Calculated properties

- Dy3CrO6 [R-3], temperature: 300, grain: 50, mass of: Dy, mass: 40.0: Boltzmann equation in r2SCAN+U, with Dy's mass set to 40 (remark: without scattering by spins) average lattice thermal conductivity at 300 K (BTE, r2SCAN+U) with the atomic mass of one element changed 16.72 W/(m·K), largest eigenvalue of the κ_l tensor at 300 K (Peierls–Boltzmann equation, r2SCAN+U, mass of one species rescaled) 17.51 W/(m·K), κ_lat along the lowest-conductivity axis (T = 300 K, BTE, r²SCAN+U, mass of one atomic species changed) 15.14 W/(m·K), κ_L,max/κ_L,min at 300 K with the mass of one element modified (r²SCAN+U, BTE) 1.16, average κ_L without isotope scattering at 300 K (r2SCAN+U BTE, one element's mass changed) 16.78 W/(m·K), κ_L along a at 300 K (r2SCAN+U BTE, one element's mass changed) 17.51 W/(m·K)
- tetragonal sodium erbium fluoride [I4_1/amd]: PBE0 (remark: 4f moments left out) net magnetic moment μ 0.00 μ_B/atom
- rhombohedral Ni4SrO8 [R-3m]: r2SCAN meta-GGA enthalpy of formation -1.38 eV atom⁻¹
- orthorhombic In2RhLa [Cmcm]: r2SCAN+rVV10 volume 22.9 Å^3/atom; vs measured: volume 22.85 Å³/atom (diffraction)
- orthorhombic aluminum tetraoxycarbide [Cmc2_1], temperature: 300, mass of: Al, mass: 119.0: Boltzmann equation in r2SCAN, with Al's mass set to 119 directionally averaged κ_L at 300 K from the r2SCAN phonon BTE with one element's mass altered 32.95 W/(m·K), r2SCAN Boltzmann-transport lattice thermal conductivity κ_l along the best-conducting direction at 300 K after mass substitution on one element 41.43 W/(m·K), lattice thermal conductivity along the least conductive direction at 300 K (BTE, r2SCAN, one element's atomic mass modified) 25.64 W/(m·K), r2SCAN-BTE phonon thermal conductivity anisotropy factor (highest/lowest direction) at 300 K after changing the atomic mass of one element 1.62, direction-averaged κ_L at 300 K without isotope scattering (r2SCAN phonon BTE, modified atomic mass for one element) 32.97 W/(m·K), average frequency-normalised phonon broadening at 300 K from Boltzmann transport in r2SCAN with a modified mass for one element 0.45 %
- monoclinic Mn2Ge3O8 [C2/m]: r2SCAN+U compression modulus 165 GPa
- triclinic KSbSe2 [P-1], (0 1 0)-oriented surface: r2SCAN+rVV10 surface formation energy 0.21 J/m²
- orthorhombic Mn2VB4 [Immm]: r2SCAN meta-GGA volume 8.2 Å^3/atom
- rhombohedral Ga2Zn3Se6 [R3]: r2SCAN meta-GGA r2SCAN-BTE phonon thermal conductivity at 300 K, maximised over all directions 6.78 W/(m·K)
- orthorhombic Fe6TcGe [Cmmm]: r2SCAN meta-GGA maximum local magnetic moment 2.89 Bohr magnetons, saturation magnetization 1.88 T, unsigned degree of spin polarisation at E_F 1 %, ferromagnetic stabilization energy relative to the lowest competing magnetic order 32 meV per magnetic atom
- monoclinic scandium oxyorthosilicate [C2/c], temperature: 300: r2SCAN meta-GGA r2SCAN-BTE phonon thermal conductivity at 300 K, maximised over all directions 12.83 W/(m·K), isotope-pure κ_ph at T = 300 K, averaged over directions (BTE, r2SCAN) 11.65 W/(m·K), r2SCAN BTE 4ph share of heat-carrying phonon scattering at T = 300 K 2.9 %, Λ_50 at 300 K (phonon BTE, r2SCAN) 84.0 nm, BTE-calculated LTC along the a axis at 300 K using r2SCAN 11.32 W/(m·K), phonon thermal conductivity along b at 300 K from r²SCAN Boltzmann transport calculations 11.24 W/(m·K); vs measured: Sc2SiO5 (monoclinic C2/c): thermal conductivity 7.5 W/(m K) (single crystal, 303 K, undoped)
- CdI2-type zirconium ditelluride: Meep, on r2SCAN+D4 extinction ratio of the wire-grid polariser at a wavelength of 193 nm 20.9 dB, wire grid polarizer transmission (193 nm) 28 %